formula & space group & system & theory & remark & result & lab value \\
\hline
Sb2OS2 & - & sheet, +4.8% uniaxial strain in its plane, at right angles to a shortest lattice vector, other dimensions held & PBEsol+D3 & - & energy relative to the unstrained cell 7.871 meV/atom; uniaxial stress, positive in tension 1.163 N/m & - \\
In2PSb & P3m1 & on the lattice of In2PAs & MACE-MPA-0 (machine-learned potential) & - & lowest optical phonon at the zone centre (negative if imaginary) 36.13 cm⁻¹ & - \\
NiO (nickel monoxide) & - & two-dimensional structure & hybrid DFT (HSE06) & - & largest spin moment on one atom 0.917 μB & - \\
Hf$_2$ZrS$_4$Se$_2$ & - & two-dimensional structure, uniaxial strain of +0.8% parallel to the shortest primitive vector & GLLB-SC & - & calculated smallest direct gap 2.168 eV & - \\
AlBNAs & Pmm2, no. 25 & - & PBE+D3(BJ) & - & density of states within about 0.2 eV of the Fermi level 0.203 states/eV per atom & - \\
PbBr2 & - & sheet & revPBE & - & calculated band gap 2.90 eV & - \\
ordered In$_{0.25}$Ga$_{0.75}$P$_{0.5}$As$_{0.5}$ & Pmm2, no. 25 & +1% (001) biaxial strain & BLYP & - & hole mass (harmonic mean over directions) 0.112 m_e & - \\
Ga2Al2N3As & Pm & - & DFT (PBE) & - & density of states within about 0.2 eV of the Fermi level 0.054 states/eV per atom & - \\
Sn$_4$C$_3$Ge & P3m1, no. 156 & -1.5% (11$\bar{2}$0) biaxial strain & DFT-LDA & - & volume 17.4 Å³/atom & - \\
rock-salt indium(III) phosphide & - & - & PBE+SOC & - & density of states within about 0.2 eV of the Fermi level 0.529 states/eV per atom; mean Fermi velocity 7.204 10⁵ m/s & - \\
Ga5AlN6 & Pm & - & HSE06@PBE & - & calculated band gap 3.38 eV & - \\
Ti$_2$Mo$_2$CN & I$\bar{4}$m2, no. 119 & (100) in-plane biaxial strain of +2.4%, no out-of-plane cell relaxation & PET-OMAD-S (machine-learned potential) & - & energy relative to the unstrained cell 17.93 meV/atom; mean in-plane stress, positive in tension 9.444 GPa & - \\
Ag2CuAl9 & P4/mmm & - & EAM (force field) & - & volume 16.3 Å³/atom & - \\
Ti$_4$Mo$_4$C$_5$ & Cm, no. 8 & - & DFT (PBE) & - & density of states within about 0.4 eV of the Fermi level 0.526 states/eV per atom & - \\
NiAs-type molybdenum mononitride & P6$_3$/mmc, no. 194 & [0001] axis strained uniaxially by -0.5% & DFT (PBEsol) & - & volume 9.9 Å³/atom & unstrained MoN (P63mc): volume 10.01 Å³/atom (diffraction) \\
W2MoO9 & Cmmm & -0.75% uniaxial strain along [001] & BLYP & doubtful: the gap is so narrow that the bands may be inverted & mean electron mass 0.22 m_e & - \\
ZrGeO4 & P2/c & - & PBEsol+U & - & mean electron mass 1.57 m_e & - \\
Li$_4$NbO$_4$ & I4/m, no. 87 & [100] axis strained uniaxially by +0.5% & DFT (PBE) & - & lattice constant c 3.292 Å; density 3.131 g/cm³; mean distance to the nearest neighbour 1.946 Å; shortest distance from O to its first shell of neighbours 1.943 Å; longest distance from O to its first shell of neighbours 2.074 Å; mean transverse strain -0.154 % & - \\
Ir$_2$PdNiSi$_4$ & Pm, no. 6 & - & DFT (PBEsol) & - & mean distance from the Ir site to its 10 nearest neighbours 2.605 Å & - \\
Ru$_2$PtIrSi$_4$ & Pm, no. 6 & - & MACE-MPA-0 (machine-learned potential) & - & bulk modulus 192 GPa & - \\
hcp nickel & - & - & PW91 & doubtful & net moment 0.62 μB/atom & Ni (Fm-3m): saturation moment per atom 0.6 μB (bulk value) \\
Cs$_2$SnBrI$_5$ & I4mm, no. 107 & - & r²SCAN+D3(BJ)-ATM & - & energy of formation -1.37 eV/atom & - \\
KInS$_2$ & R$\bar{3}$m, no. 166 & (0001) in-plane biaxial strain of +1.5%, no out-of-plane cell relaxation & DFT (PBEsol) & - & calculated smallest direct gap 2.003 eV & - \\
t-zirconium oxide & - & - & GW (G0W0@LDA) & - & calculated smallest direct gap 5.865 eV & ZrO2 (tetragonal, P42/nmc): smallest direct gap 5.87 eV (film, nanostructure, 5 nm layers in Al2O3 nanolaminate, Al2O3 absorption subtracted, optical transmission and reflection) \\
KLaSn$_2$O$_6$ & P4/mmm, no. 123 & - & PW91 & - & calculated band gap 1.18 eV & - \\
SnGe2Si3N8 & C2 & - & HSE06@PBE & - & calculated band gap 3.79 eV & - \\
ordered Cd$_{0.5}$Zn$_{0.5}$S & P$\bar{4}$m2, no. 115 & - & DFT (PBE) & - & volume 23.0 Å³/atom & - \\
ordered Sn$_{0.5}$Ge$_{0.5}$Si$_2$N$_4$ & Pm, no. 6 & -0.5% (001) biaxial strain & DFT (PBE) & - & lattice constant a 7.839 Å; lattice constant b 3.020 Å; lattice constant c 8.020 Å; density 4.163 g/cm³; mean distance to the nearest neighbour 1.767 Å; shortest distance from Ge to its first shell of neighbours 1.867 Å & - \\
ordered BiIn$_{0.5}$Ga$_{0.5}$O$_3$ & R3, no. 146 & - & DFT (PBEsol) & - & volume 13.7 Å³/atom & - \\
ordered Ga$_{0.5}$Al$_{1.5}$O$_3$ & R3, no. 146 & +1.6% (0001) biaxial strain & DFT (PBE) & - & strain normal to the (0001) plane -0.828 % & - \\
Ni2InBi & Pmn21 & +2.4% uniaxial strain along [010] & DFT (PBEsol) & - & density of states within about 0.2 eV of the Fermi level 0.611 states/eV per atom; energy relative to the unstrained cell 1.738 meV/atom; uniaxial stress, positive in tension 1.437 GPa & - \\
Sr$_2$RhO$_4$ (distrontium rhodate) & I4/mmm, no. 139 & P = 6 GPa & DFT (r2SCAN) & - & net moment 0.16 μB/atom & - \\